First-principles data

| formula | symmetry | case | method | remark | result | experiment |
|---|---|---|---|---|---|---|
| Cd3Zn2S3Se2(11-20) surface | #160 | 6.1 Å slab | DFT-r2SCAN | - | ionisation energy 6.0 eV | - |
| HfSSe | #156 | freestanding sheet, 2-layer slab | DFT (LDA) | - | calculated smallest valence-to-conduction band gap at the same k-point 1.397 eV | - |
| NbMoCN | #156 | - | PET-MAD-S 1.6 (machine-learned potential) | - | ΔE_f -0.6 eV atom⁻¹ | - |
| BiSbTe3 | R3m | - | PBE+D3(BJ) | - | cell volume per atom 33 Å3/atom | - |
| CdHgTe2 | R3m | (11-20) surface, 6.9 Å film | WC | - | ionisation energy 5.0 eV | - |
| WGe2 | I4/mmm | (100) surface, 6.6 Å film | r2SCAN+rVV10 | - | work function φ 5.0 eV | - |
| GeCSi6O16 | #81 | - | SevenNet-0 (machine-learned potential) | - | elastic stiffness c44 32.47 GPa; maximum zone-centre phonon frequency ω_max of the modelled cell 1141 cm^-1; energy relative to the composition-weighted average of GeSi3O8 and CSi3O8 in their P-4 forms 0.909 meV atom⁻¹ | - |
| PdNiGe2 | P21/m | (010) surface, 5.2 Å film | rev-vdW-DF2 | doubtful | DOS within ~0.2 eV of E_F 0.426 states/eV per atom | - |
| zinc-blende indium(III) antimonide(110) surface | - | 9.4 Å slab | DFT-HSE06 | - | electron affinity (EA) 3.6 eV | electron affinity 4.59 eV (single crystal, (110) face, photoelectric threshold minus gap) |
| GaAl2BAs4 | #8 | V_{Al}^× center (site 2 of 2), 32-atom supercell, elemental reference states | DFT-r2SCAN | doubtful | energy of formation 3.1 eV | - |
| PZT 50/50 | #107 | F_{O} center (site 2 of 3), 1 out of 18 | LAK | doubtful | total spin magnetic moment of the cell 0.342 Bohr magnetons; largest single-site spin moment (m_max) 0.280 Bohr magnetons | - |
| zirconium dioxide | - | (100) slab, around 7 angstroms thick, outermost oxygen swapped out for selenium | HSE06@PBE | doubtful: the step to a band edge, which was taken from another method's bands, may not hold here | calculated smallest valence-to-conduction band gap at the same k-point 1.225 eV | - |
| InGaSe2 | #160 | V_{In}^× center, periodic cell with 28 atoms | PBE+D3(BJ) | doubtful: the moment doesn't fit the electron count, so bands are partly filled on this k-mesh | total spin magnetic moment of the cell 0.554 Bohr magnetons; largest single-site spin moment (m_max) 0.064 Bohr magnetons | - |
| In2SbAs(100) surface | #115 | 20.4 Å slab | PBEsol0 | - | calculated electronic band gap 1.1 eV | InAs0.50Sb0.50 (alloy, zinc blende, F-43m): band gap 0.11 eV (film, 5 K, magneto-infrared transmission) |
| Pt2CuZn(110) surface | #225 | 4.2 Å slab | DFT-PBEsol | - | calculated electronic band gap 0.0 eV | - |
| FeNiB(110) surface | #69 | 5.3 Å slab | DFT-PBEsol | - | mean nearest-neighbour (NN) spacing 2.037 Å; slab thickness d between the centres of the outermost atoms 4.631 Å; minimum interatomic distance 1.965 Å | - |
| magnesium phosphide(111) surface | #224 | 3.5 Å slab | DFT-r2SCAN | - | surface energy 0.6 J/m² | - |
| rhombohedral perovskite LAO | - | V_{O}^× center, periodic cell with 40 atoms | DFT-PBEsol | - | average displacement of first-nearest-neighbor atoms away from the defect site 0.003 Å; maximum atomic displacement in the host lattice 0.095 Å | - |
| AlBN2 | Cm | (010) surface, 4.0 Å film | DFT-PBEsol | - | ionisation energy 4.8 eV | - |
| PtAgCu2(110) surface | #25 | 8.8 Å slab | DFT-r2SCAN | doubtful | DOS within ~0.2 eV of E_F 0.384 states/eV per atom | - |
| ditantalum silicide(101) surface | #140 | 9.8 Å slab | DFT-PBE | - | work function φ 4.0 eV | - |
| AgAuTe(100) surface | #63 | 8.8 Å slab | PBEsol+D3(BJ) | - | ionisation energy 4.8 eV | - |
| gamma titanium aluminide | - | - | DFT-PBEsol | - | product of resistivity and electron mean free path along the c direction 10.57 10⁻¹⁶ Ω m² | - |
| K2PtS2 | C2/m | Ga substituting for Pt, 1 in 7 | DFT (LDA) | - | lattice constant a 7.778 Å; unit-cell parameter b 9.187 Å; cell parameter along the c axis 3.583 Å; ⟨d_NN⟩ (dopant site, 4-fold coordination) 2.344 Å; atomic volume change ΔΩ/Ω_0 0.762 % | - |
| NaLiTa2O6 | R3 | W substituting for Ta (site 2 of 2), 1 in 8 | DFT-PBE | doubtful | total spin magnetic moment of the cell 0.333 Bohr magnetons; largest single-site spin moment (m_max) 0.152 Bohr magnetons | - |
| In2AlAs3(010) surface | #9 | 19.2 Å slab | DFT-PBE | - | mean nearest-neighbour (NN) spacing 2.539 Å; slab thickness d between the centres of the outermost atoms 17.73 Å; minimum interatomic distance 2.443 Å | - |
| rock-salt nickel(II) oxide(110) surface | - | 8.7 Å slab | DFT-PBEsol | not the ground state | mean nearest-neighbour (NN) spacing 1.994 Å; slab thickness d between the centres of the outermost atoms 7.137 Å; minimum interatomic distance 1.906 Å | - |
| BaSrO2 | P4/mmm | Y substituting for Ba, 1 in 8 | SevenNet-0 (machine-learned potential) | - | ΔE_sub -2.3 eV | - |
| PtSe2 | - | sheet | optB88-vdW | - | ionisation energy 6.0 eV | - |
| AlGa2As3 | #119 | - | HSEsol | - | calculated largest energy gap near the Fermi level 1.468 eV; calculated gap between the highest occupied and lowest unoccupied levels 1.468 eV | - |
| HfTi2N3 | #164 | - | PET-OMAD-S (machine-learned potential) | - | VRH shear modulus G 154.5 GPa; E_VRH 385.5 GPa; elastic stiffness c11 440.2 GPa; elastic stiffness c12 125.3 GPa; elastic stiffness c13 185.2 GPa; elastic stiffness c33 419.2 GPa | - |
| Pt2Rh(0001) surface | #164 | 6.8 Å slab | PET-OMat-S (machine-learned potential) | - | surface energy 1.4 J/m² | - |